Computed values

ordered W0.5Mo0.5IrCo2 [Amm2], -1% biaxial strain in the (001) plane
functional: DFT (PBEsol)
net spin moment: 0.1 Bohr magnetons per atom

NbSn4S8Se2 [C2/m]
functional: r²SCAN+D3(BJ)
average DOS within approximately ±0.4 eV of the Fermi level: 0.178 states/eV per atom

KAuC2N2 [R-3m]
functional: DD-r²SCANH
calculated lowest direct band-gap energy E_dir: 6.919 eV

ordered CdSe0.2Te0.8 [I-4], +6.75% shear strain between [110] and [001]
functional: PBE0@PBE
calculated lowest direct band-gap energy E_dir: 1.730 eV
experiment: unstrained CdSe0.2Te0.8 (alloy, F-43m): band gap 1.43 eV (photoluminescence)

CuPdSn6 [R-3], on the lattice of CuAuSn6
functional: hybrid DFT (HSE06)
calculated band gap E_g: 0.0 eV

K3Ca2F7 [I4/mmm]
functional: PET-MAD-S 1.6 (machine-learned potential)
V/N: 18 Å³ per atom

B4P3As [Amm2]
functional: DFT (PBEsol)
E_f: -0.3 eV/atom

CaRuPb2O6 [R-3], +4.5% uniaxial strain along [1-100]
functional: mBEEF
net spin moment: 0.2 Bohr magnetons per atom

ZrPdAg [I4mm]
functional: DFT (PBEsol)
remark: without LO-TO splitting
highest-frequency Γ mode without LO–TO splitting: 202 cm⁻¹

TiSn2Se6 [R-3], on the lattice of TiSn2S6
functional: OFR2
average DOS within approximately ±0.2 eV of the Fermi level: 0.269 states/eV per atom

PbSnSe2 [Amm2], +1% uniaxial strain along [010]
functional: r²SCAN+rVV10
calculated band gap E_g: 0.7 eV

Na2CdMnCl6 [R3]
functional: DD-r²SCANH
largest local spin magnetic moment μ_spin: 4.606 μB

Sn4H8N2S2 [C2/c]
functional: DSH
calculated band gap E_g: 3.4 eV

Sc3AsSeS [Imm2], -1.5% biaxial strain in the (001) plane
functional: DFT (r2SCAN)
V/N: 19 Å³ per atom

PbMg2Cl6 [P-31m], +3.38% shear strain between [1-100] and [11-20]
functional: HSE06+BSE
median optical excitation energy: 6.882 eV

C7H13ClN2O5 [P21/c]
functional: r²SCAN+D3(BJ)
calculated lowest direct band-gap energy E_dir: 4.757 eV

Li2Ba2BiSb [Imma], +2% biaxial strain in the (001) plane, other dimensions held
functional: DFT (PBEsol)
E(ε) − E(0): 5.163 meV per atom
half-trace of the in-plane stress tensor (compression negative): 1.415 GPa

RbCaCl3 [P4/mbm], on the lattice of RbSrCl3
functional: hybrid DFT (HSE06)
avg. NN distance r_NN: 2.977 Å
mean distance between the calcium site and the 6 closest atoms: 2.821 Å

CsYCdCl6 [P312]
functional: LMBJ
remark: doubtful
effective mass of electrons: 2.60 mₑ

Cs2KTiF6 [Fm-3m], -2.25% biaxial strain in the (111) plane, other dimensions held
functional: MS-PBEl
net spin moment: 0.1 Bohr magnetons per atom

PdS2F6 [P-1]
functional: hybrid DFT (HSE06)
calculated lowest direct band-gap energy E_dir: 3.627 eV

NiSi2P3 [Imm2], -1.5% uniaxial strain along [001]
functional: vdW-DF-C09
average DOS within approximately ±0.2 eV of the Fermi level: 0.246 states/eV per atom

Sr2FeNbO6 [C2/m], -1.2% uniaxial strain along [010]
functional: r²SCAN+rVV10
remark: not the ground state
net spin moment: 0.5 Bohr magnetons per atom

Sn4P5N3 [R3]
functional: DFT (r2SCAN)
V/N: 17 Å³ per atom

Co4ZnGa3 [R-3m]
functional: DFT (r2SCAN)
V/N: 11 Å³ per atom

MnO [Cm], at 6 GPa
functional: BLYP
largest local spin magnetic moment μ_spin: 4.062 μB
experiment: MnO (Fm-3m) at ambient pressure: ordered moment 4.79 μB (for Mn)

LaFe2Ga [P63/mmc], on the lattice of LaFe2Si
functional: DFT (PBEsol)
polycrystalline shear wave velocity: 2.402 km s⁻¹
elastic Debye temperature θ_D: 307.6 K

YPd5Te [P4/mmm]
functional: hybrid DFT (HSE06)
remark: doubtful: it includes the strain energy of another functional's geometry
E_f: -0.8 eV/atom

SrO2 [Pnma], -0.8% biaxial strain in the (001) plane
functional: PET-OMat-S (machine-learned potential)
V/N: 18 Å³ per atom
experiment: unstrained SrO2 (I4/mmm): volume 13.76 Å³/atom (diffraction)

Au2In4Pb [I4mm]
functional: DFT (PBEsol)
V/N: 23 Å³ per atom

SrMoFeP2 [I-4m2]
functional: hybrid DFT (HSE06)
K_0: 86 GPa

ZrMo3Se8 [R-3m]
functional: r²SCAN+rVV10
average DOS within approximately ±0.4 eV of the Fermi level: 0.534 states/eV per atom